Computed values

Within CHGNet 0.3.0 (machine-learned potential), hcp Ag (+2% uniaxial strain parallel to [1-100]) (remark: without LO-TO splitting) is found to have an ω_max(Γ) of 120 1/cm.
alpha-AlF3 (space group R-3c) (-1.5% biaxial strain in the (0001) plane) was studied in GGA-PBEsol (remark: without LO-TO splitting), where its ω_max(Γ) equals 690 1/cm.
Within PET-OMAD-S (machine-learned potential), LiYSe2 (space group R-3m) (remark: without LO-TO splitting) is found to have an ω_max(Γ) of 277 1/cm.
Within MACE-MPA-0 (machine-learned potential), L11 PtCu (remark: without LO-TO splitting) is found to have an ω_max(Γ) of 220 1/cm.
Within PET-OMat-S (machine-learned potential), TiTaRe2 (space group P4mm) (remark: without LO-TO splitting) is found to have an ω_max(Γ) of 297 1/cm.
anti-La2O3-type Mg3Sb2 was studied in GGA-PBEsol (remark: without LO-TO splitting), where its ω_max(Γ) equals 246 1/cm.
AgCuAl (space group P3m1) was studied in GGA-PBEsol (remark: without LO-TO splitting), where its ω_max(Γ) equals 295 1/cm.
Within GGA-PBEsol, antifluorite Na2Se (remark: without LO-TO splitting) is found to have an ω_max(Γ) of 179 1/cm.
Experimentally, SiC (3C (zinc blende), F-43m) has a highest zone-centre phonon of 797.5 cm⁻¹ (292 K, FTIR reflectance). Within GGA-PBEsol, 2H-SiC (space group P63mc) (remark: without LO-TO splitting) is found to have an ω_max(Γ) of 826 1/cm.
Within GGA-PBEsol, rhombohedral NaN3 (remark: without LO-TO splitting) is found to have an ω_max(Γ) of 2251 1/cm.
Within GGA-PBEsol, CdHgS2 (space group P3m1) (at 6 GPa) (remark: without LO-TO splitting) is found to have an ω_max(Γ) of 329 1/cm.
matlockite-type BaFCl (space group P4/nmm) (P = 3 GPa) was studied in PET-OMAD-S (machine-learned potential) (remark: without LO-TO splitting), where its ω_max(Γ) equals 296 1/cm.
Within PET-OMAD-S (machine-learned potential), NaBiSe2 (space group R-3m) (remark: without LO-TO splitting) is found to have an ω_max(Γ) of 164 1/cm.
Measurements on MgO (Fm-3m) find a highest zone-centre phonon of 396.5 cm⁻¹ (rocksalt, single crystal, 295 K, infrared reflectance). Within GGA-PBEsol, MgO (space group Fm-3m) (remark: without LO-TO splitting) is found to have an ω_max(Γ) of 391 1/cm.
InAl3Sb4 (space group R3m) was studied in PET-OMAD-S (machine-learned potential) (remark: without LO-TO splitting), where its ω_max(Γ) equals 323 1/cm.
Within GGA-PBEsol, AlBAs2 (space group P-4m2) (at 6 GPa) (remark: without LO-TO splitting) is found to have an ω_max(Γ) of 638 1/cm.